First-principles data

| Compound | Functional | Volume [Å³ per atom] | measured |
|---|---|---|---|
| dolerophanite (Cu2O5S) | SCAN | 11.8 | volume 11.94 Å³/atom (diffraction) |